Calculated properties

## TaWSi$_{4}$ in Cmmm, orthorhombic, (010) face, 8.0 Å thick film
PBEsol results
electron work function: 4.30 eV

## nickel monoaluminide in R$\bar{3}$m, rhombohedral, (11$\bar{2}$0) face, 8.2 Å thick film
PBE results
electron work function: 4.29 eV
experiment: NiAl (Pm-3m): work function 4.8 eV (single crystal, (110) face)

## LuBi, (001) film, about 12 Å thick, with P for the outermost Bi
PBEsol results
remark: doubtful
electron work function: 3.69 eV

## LiCd in Fd$\bar{3}$m, cubic, (110) face, 9.2 Å thick film
LDA results
electron work function: 4.16 eV

## hcp Ir in P63/mmc, (0001) surface, 20.0 Å film
r2SCAN results
electron work function: 5.64 eV
experiment: Ir (fcc, Fm-3m): work function 5.3 eV (polycrystal)

## Cr3B4 in Immm, (100) surface, 4.4 Å film
PBE results
remark: doubtful
electron work function: 4.80 eV
experiment: Cr3B4 (Immm): work function 3.14 eV (298 K)

## tetragonal lanthanum dicarbide, (001) face, 19.6 Å thick film
LDA results
electron work function: 4.37 eV

## silicon-II, (001) face, 10.6 Å thick film
PBEsol results
electron work function: 4.42 eV
experiment: Si (Fd-3m): work function 4.85 eV (single crystal, (001) face, 2x1 reconstructed clean surface)

## ZrTi$_{2}$NbN$_{4}$ in R3m, rhombohedral, (11$\bar{2}$0) face, 6.1 Å thick film
r2SCAN results
electron work function: 3.05 eV

## CrMnAs$_{2}$ in Pmc2$_{1}$, orthorhombic, (010) face, 18.2 Å thick film
LDA results
electron work function: 3.34 eV

## Ag$_{3}$Zn in Pm$\bar{3}$m, cubic, (111) face, 6.9 Å thick film
PBEsol results
electron work function: 4.60 eV

## Al in Fm-3m, (311) surface, 10.9 Å film
r2SCAN+D3(BJ) results
electron work function: 4.34 eV
experiment: Al (Fm-3m): work function 4.25 eV (approximate value)

## Zr$_{2}$VN$_{3}$ in P$\bar{3}$m1, trigonal, (10$\bar{1}$0) face, 10.9 Å thick film
PBEsol results
remark: doubtful
electron work function: 3.37 eV

## FeB-type TiSi in Pnma, (100) surface, 13.1 Å film
vdW-DF-cx results
electron work function: 2.73 eV

## D019 Ti3Sn in P63/mmc, (0001) surface, 7.0 Å film
PBE results
electron work function: 4.21 eV

## ordered GeSTe$_{0.25}$Se$_{0.75}$, sheet
LDA results
remark: doubtful
electron work function: 5.26 eV

## hexagonal close-packed lead, (10$\bar{1}$0) face, 17.9 Å thick film
LDA results
electron work function: 3.77 eV
experiment: Pb (Fm-3m): work function 4.05 eV (photoelectric)

## FeCo$_{5}$ in P$\bar{6}$m2, hexagonal, (11$\bar{2}$0) face, 6.1 Å thick film
PBEsol results
electron work function: 4.52 eV

## TaW2, (001) film, about 14 Å thick ({110} on the underlying cubic axes), with Mo for the outermost W
PBEsol results
electron work function: 4.57 eV

## YCoC2 in Amm2, (010) surface, 11.3 Å film
PBE results
electron work function: 4.15 eV

## Si2CGe in P3m1, (11-20) surface, 5.2 Å film
r2SCAN results
electron work function: 5.15 eV

## FeNiSi$_{4}$ in R$\bar{3}$m, rhombohedral, (11$\bar{2}$0) face, 3.8 Å thick film
PBEsol results
remark: doubtful
electron work function: 4.70 eV

## Ag$_{2}$NiSn in P4/nmm, tetragonal, (100) face, 6.2 Å thick film
PBEsol results
electron work function: 4.54 eV

## ordered Hf$_{0.5}$Ti$_{0.5}$SSe in Pm, monoclinic, sheet, 3-layer-thick film
PBE+D3(BJ) results
electron work function: 5.44 eV